Calculated properties

With DFT-r2SCAN, we obtain for Be2Si8C9 in P-4m2, #115 a theoretical band gap of 0.72 eV.
Calculations on NiSmO3 in R-3c, #167 with DFT-r2SCAN yield an average volume per atom of 10.7 Å³/atom. When NiSmO3 (Pnma) is measured, the volume is 10.96 Å³/atom (diffraction).
With G₀W₀@r²SCAN, we obtain for rhombohedral GeTe (start: r²SCAN, carriers: holes) a hole mass m_h at the G_0W_0 level (min. over directions) of 0.19 m_e, a hole mass m_h at the G_0W_0 level (max. over directions) of 0.25 m_e, an assured DOS mass m_d* for holes from G₀W₀ of 0.81 m_e, a G0W0 Fermi surface complexity factor for holes of 8.0 and an assured hole complexity factor (G0W0) of 8.0.
Calculations on Al4SiO8 in C2/m, #12 with DFT-HSE06 yield a lattice thermal conductivity along the a axis at room temperature from the Boltzmann transport equation with HSE06 of 17.25 W m⁻¹ K⁻¹, a phononic thermal conductivity κ_ph parallel to the crystallographic b axis at room temperature from the BTE at the HSE06 level of 42.67 W m⁻¹ K⁻¹, a phonon thermal conductivity along c at room temperature from Boltzmann transport calculations with the HSE06 hybrid functional of 22.50 W m⁻¹ K⁻¹, a phonon mean free path at which the normalized cumulative κ_L reaches 0.5 (BTE with HSE06, T = 300 K) of 49.3 nm, an average isotopically pure lattice thermal conductivity at room temperature (BTE, HSE06) of 28.28 W m⁻¹ K⁻¹ and a Γ_4ph/Γ_total of heat-carrying modes (300 K, BTE, HSE06) of 3.4 %.
Calculations on ordered W0.5Mo0.5S2 in P-6m2, #187 (temperature: 300) with r²SCAN+rVV10 yield a phonon thermal conductivity κ_ph in the direction where it is highest, from the Boltzmann equation with r2SCAN at room temperature of 142.28 W m⁻¹ K⁻¹, an isotropic average of the lattice thermal conductivity tensor at room temperature without isotopic disorder (phonon Boltzmann equation, r2SCAN meta-GGA) of 120.90 W m⁻¹ K⁻¹, a four-phonon scattering fraction for heat-carrying modes at room temperature from the Boltzmann transport equation with r2SCAN of 3.0 %, a Λ_50 at room temperature (phonon BTE, r2SCAN) of 269.8 nm, a BTE-calculated LTC along the a axis at room temperature using r2SCAN of 142.28 W m⁻¹ K⁻¹ and a lattice contribution to the thermal conductivity along b at room temperature (Boltzmann transport, r2SCAN meta-GGA) of 142.28 W m⁻¹ K⁻¹.
Calculations on Na6MgBr8 in Fm-3m (temperature: 300, mass of: Na, mass: 80.0) with Boltzmann equation in PET-MAD, on a structure that the potential relaxed and DFT didn't, with Na's mass set to 80 yield a direction-averaged lattice thermal conductivity κ_lat at room temperature from the phonon BTE with a machine learning potential and one element's atomic mass altered of 0.75 W m⁻¹ K⁻¹, a lattice thermal conductivity along the most conductive direction at room temperature from the Boltzmann transport equation (machine-learned potential, atomic mass of one element changed) of 0.75 W m⁻¹ K⁻¹, a lattice thermal conductivity along the least conductive direction at room temperature (BTE, machine-learned potential, atomic mass of one element changed) of 0.75 W m⁻¹ K⁻¹, a ratio of maximum to minimum directional lattice thermal conductivity at room temperature from the Boltzmann transport equation with a machine learning potential and a modified atomic mass for one element of 1.00, an isotopically pure κ_lat at room temperature (orientational average, phonon BTE, machine-learned force field, mass substitution on one element) of 0.75 W m⁻¹ K⁻¹ and a mean relative phonon linewidth at room temperature (BTE, machine-learning potential, one element's mass changed) of 5.17 %.
Calculations on GaFeBi2O6 in R3, #146 with r²SCAN+U yield a density of 8.58 g/cm³.
With the Bethe-Salpeter equation for an X-ray absorption spectrum (on r²SCAN's bands), we obtain for NbNOF6 in R3, #146 a σ_abs at the first O K-edge XAS peak (BSE) of 10.48 Mb.
Calculations on Sn3InNaGe2 in P21212, #18 with HSEsol yield a heat of formation of -0.04 eV/atom.
Calculations on Hf2La2O5S2 in I4/mmm, #139 with DFT-r2SCAN yield a K_0 of 131 GPa.
Calculations on WSi4As2P4 in P21/m, #11 with DFT-HSE06 yield a theoretical band gap of 0.00 eV.
With derived from AMSET without the carriers' screening of phonons (r²SCAN's bands fitted to HSE06's, with spin-orbit coupling), and from the phonons' Boltzmann equation (r²SCAN), we obtain for GaSb-I (temperature: 300) a peak n-type ZT at 600 K with the lattice thermal conductivity scaled from 300 K of 0.19.
With r²SCAN+rVV10, we obtain for La3Sb2Te3 in I4/mmm, #139 a K_0 of 51 GPa.
With r²SCAN+rVV10, we obtain for ReAsS in Pmn21 a magnetization M of 0.00 μB/atom.
With DFT-r2SCAN, we obtain for the (210) surface of TiMnFeSi in F-43m a surface energy per unit area of 2.06 J/m^2.
With DFT-r2SCAN, we obtain for NiFe2NbTi2As3 in I-4m2, #119 a density of 7.30 g/cm³, an energy relative to competing phases of 31 meV atom⁻¹ and an E_coh of 4.91 eV/atom.
With r²SCAN0, we obtain for RbYHf2O6 in P2/m an average volume per atom of 18.1 Å³/atom.
Calculations on Hf3Pb4Cs16O12 in P-43n, #218 with DFT-HSE06 yield a magnetization M of 0.00 μB/atom.
Calculations on Ga2ZnGeN4 in Cmc21, #36 with DFT-r2SCAN yield a heat of formation of -0.46 eV/atom.
With DFT-r2SCAN, we obtain for L12 GaPt3(111) surface in Pm-3m, #221 a WF of 5.06 eV.
With DFT-r2SCAN, we obtain for Zn3Zr3N in Fd-3m, #227 a minimum over directions of the phonon-limited resistivity ρ at room temperature (r2SCAN, with SOC correction if any) of 127.89 μΩ-cm.
Calculations on CaAgI3 in R-3 with DFT-r2SCAN yield a modulus of rigidity (G) of 5 GPa and a Young modulus of 13 GPa.
Calculations on Ni6La6P16S in I-43m, #217 with r²SCAN, with independent particles yield a 248 nm k value of the film of 2.23 and a film refractive index at 248 nm of 2.56.
With DFT-r2SCAN, we obtain for D022 Ni3Ta a modulus of rigidity (G) of 105 GPa and a Young modulus of 274 GPa.
With DFT-r2SCAN, we obtain for WMg2CaN4(120) surface in Pmn21, #31 a surface energy per unit area of 1.18 J/m^2.
With DFT-r2SCAN, we obtain for Pt3CaO6 in Cmmm, #65 a heat of formation of -1.24 eV/atom.
Calculations on Zr6GaN4 in Cmcm, #63 with DFT-r2SCAN yield a lowest principal resistivity ρ_min at room temperature (phonon scattering only) of 40.48 μΩ-cm.
Calculations on Al4CuSc in P4/mmm, #123 with DFT-r2SCAN yield a lowest principal resistivity ρ_min at room temperature (phonon scattering only) of 8.41 μΩ-cm, an electrical resistivity anisotropy ratio (max/min) of 2.17, an electrical resistivity due to phonon scattering at 77 K, calculated with Ziman's formula and the r2SCAN functional of 1.11 μΩ-cm, a r2SCAN phonon-limited TCR at room temperature of 0.393 % per K, a τ_Drude (300 K, r2SCAN) of 20.7 fs and a r2SCAN plasma frequency of 4.81 eV.
With DFT-HSE06, we obtain for HgLi2Te2 in Fdd2, #43 (carriers: both) a smallest HSE06-calculated vertical energy distance from the hole band to the next band near the VB edge of 0.02 eV and a HSE06 max(m*_DOS,e, m*_DOS,h) of 1.27 m_e.
With DFT-r2SCAN, we obtain for Ru2LaSrO6(001) surface in Pmn21, #31 a surface energy per unit area of 1.31 J/m^2.
Calculations on Sc5Cu9Se12 in P31m, #157 with r²SCAN+rVV10 yield a density of 5.74 g/cm³ and an E_coh of 4.48 eV/atom.
Calculations on ordered SiTe0.5S1.5(11-2) surface in C2, #5 with r²SCAN+rVV10 yield a surface energy per unit area of 0.66 J/m^2.